We ran GGA-PBE on hafnium-site bismuth in HfTeF$_2$ (P4/mmm) (1 of 8 replaced) and found that its calculated widest DOS gap near the Fermi level E$_F$ is 0.264 eV and its calculated energy gap between occupied and unoccupied states is 0.000 eV.
When Cl substituting for O in Si2N2O (Cmc21) (1 in 6) is calculated with revPBE, the calculated widest DOS gap near the Fermi level E$_F$ is 3.647 eV and the calculated energy gap between occupied and unoccupied states is 0.565 eV.
When double perovskite Ba$_2$LuNbO$_6$ is calculated with GGA-PBE, the calculated widest DOS gap near the Fermi level E$_F$ is 3.040 eV and the calculated energy gap between occupied and unoccupied states is 3.040 eV.
Experiment gives undoped GaP0.5As0.5 (alloy, F-43m) a band gap of 2.05 eV. We ran r²SCAN on arsenic-site tellurium in CuPt-ordered GaP$_{0.5}$As$_{0.5}$ (R3m) (Te doping level: 25%) and found that its calculated widest DOS gap near the Fermi level E$_F$ is 0.802 eV and its calculated energy gap between occupied and unoccupied states is 0.000 eV.
We ran HSE06@PBE on a neutral tellurium vacancy in BaTe$_2$ (barium telluride) (I4/mcm) (simulation box of 24 atoms) and found that its calculated widest DOS gap near the Fermi level E$_F$ is 0.852 eV and its calculated energy gap between occupied and unoccupied states is 0.852 eV.
When LiH$_2$N (Fddd) is calculated with HSE, the calculated widest DOS gap near the Fermi level E$_F$ is 4.466 eV and the calculated energy gap between occupied and unoccupied states is 4.466 eV.
We ran HSE06@PBE on a neutral Hg-on-Cd antisite in CdHgZn2S4 (Cm) (under +1% of biaxial strain in the (10-10) plane, 32-atom cell) and found that its calculated widest DOS gap near the Fermi level E$_F$ is 1.646 eV and its calculated energy gap between occupied and unoccupied states is 1.646 eV.
We ran HSE06@PBE on a neutral zinc-on-magnesium antisite defect (site 1 of 2) in Mg$_2$Zn$_5$O$_7$ (magnesium zinc oxide) (R3m) (simulation box of 42 atoms) and found that its calculated widest DOS gap near the Fermi level E$_F$ is 2.766 eV and its calculated energy gap between occupied and unoccupied states is 2.766 eV.
In the lab, SiC (P63mc) shows a band gap of 3.2 eV (2H). We ran HSE on wurtzite SiC and found that its calculated widest DOS gap near the Fermi level E$_F$ is 3.200 eV and its calculated energy gap between occupied and unoccupied states is 3.200 eV.
When SiO2 (hexagonal, P3121) is measured, the band gap is 8.9 eV (direct). We ran LAK on SiO2 (C2) and found that its calculated widest DOS gap near the Fermi level E$_F$ is 6.149 eV and its calculated energy gap between occupied and unoccupied states is 6.149 eV.
When ordered W$_{0.5}$Mo$_{0.5}$Te$_2$ (Pmma) is calculated with LDA, the calculated widest DOS gap near the Fermi level E$_F$ is 0.743 eV and the calculated energy gap between occupied and unoccupied states is 0.743 eV.
When sulfur-site bismuth in SnGe$_2$SSe$_2$ (P3m1) (1 of 4 replaced) is calculated with AM05 (remark: doubtful: the k-points may have missed a band edge, or a crossing of bands), the calculated widest DOS gap near the Fermi level E$_F$ is 0.291 eV.
When SbSI (Pnma) is measured, the band gap is 1.89 eV (paraelectric orthorhombic Pnma, single crystal, 300 K, optical absorption spectroscopy). We ran HSEsol on SbSI (Pnma) and found that its calculated widest DOS gap near the Fermi level E$_F$ is 2.095 eV and its calculated energy gap between occupied and unoccupied states is 2.095 eV.
In the lab, Cd0.5Zn0.5Se (alloy, F-43m) shows a band gap of 2.1 eV (experimental value quoted from Adachi's 2009 compilation). When ordered Cd$_{0.5}$Zn$_{0.5}$Se (R3m) is calculated with HSE06@PBE, the calculated widest DOS gap near the Fermi level E$_F$ is 1.688 eV and the calculated energy gap between occupied and unoccupied states is 1.688 eV.
We ran HSE06+D3(BJ) on a neutral indium vacancy in ordered CuIn$_{0.5}$Al$_{0.5}$O$_2$ (Pnnm) (simulation box of 32 atoms) and found that its calculated widest DOS gap near the Fermi level E$_F$ is 0.753 eV, its calculated energy gap between occupied and unoccupied states is 0.000 eV, its M$_{tot}$ per cell is 3 Bohr magnetons and its maximum site-projected spin moment is 0.412 Bohr magnetons.
We ran r²SCAN on Na4Mg4Sb3P (Cm) and found that its calculated widest DOS gap near the Fermi level E$_F$ is 0.962 eV and its calculated energy gap between occupied and unoccupied states is 0.962 eV.
We ran HSE on ordered Hg$_{0.4}$Zn$_{0.6}$S (Cm) and found that its calculated widest DOS gap near the Fermi level E$_F$ is 1.402 eV and its calculated energy gap between occupied and unoccupied states is 1.402 eV.
When a neutral silicon-on-germanium antisite defect in SnGeSi$_4$ (P-1) (simulation box of 36 atoms) is calculated with vdW-DF-cx, the calculated widest DOS gap near the Fermi level E$_F$ is 0.436 eV and the calculated energy gap between occupied and unoccupied states is 0.436 eV.
We ran GGA-PBEsol on nitrogen-site oxygen (site 8 of 8) in ordered Ge$_{1.5}$Si$_{1.5}$N$_4$ (Pm) (O doping level: 12.5%) and found that its calculated widest DOS gap near the Fermi level E$_F$ is 1.223 eV and its calculated energy gap between occupied and unoccupied states is 0.000 eV.
Measurements on undoped AgGaO2 (R-3m) find an optical gap of 2.38 eV (optical onset). When oxygen-site sulfur in delafossite AgGaO$_2$ (R-3m) (1 of 14 replaced) is calculated with PBEsol+D3(BJ), the calculated widest DOS gap near the Fermi level E$_F$ is 0.636 eV and the calculated energy gap between occupied and unoccupied states is 0.636 eV.
Measurements on Mg0.5Zn0.5O (alloy) find a band gap of 4.5 eV (film, metastable solid solution). We ran HSE06@PBE on ordered Mg$_{0.5}$Zn$_{0.5}$O (R-3m) and found that its calculated widest DOS gap near the Fermi level E$_F$ is 3.843 eV and its calculated energy gap between occupied and unoccupied states is 3.843 eV.
When a neutral sulfur-on-carbon antisite defect in Ga$_2$CS (R3m) (simulation box of 28 atoms) is calculated with LDA, the calculated widest DOS gap near the Fermi level E$_F$ is 1.126 eV and the calculated energy gap between occupied and unoccupied states is 0.000 eV.
When undoped ZrO2 (P21/c) is measured, the band gap is 5.5 eV. When zirconium-site yttrium in monoclinic ZrO$_2$ (P2$_1$/c) (1 of 8 replaced) is calculated with LDA, the calculated widest DOS gap near the Fermi level E$_F$ is 3.787 eV and the calculated energy gap between occupied and unoccupied states is 0.000 eV.
We ran r²SCAN on Al$_6$PAs$_2$Sb$_3$ (P3m1) and found that its calculated widest DOS gap near the Fermi level E$_F$ is 0.819 eV and its calculated energy gap between occupied and unoccupied states is 0.819 eV.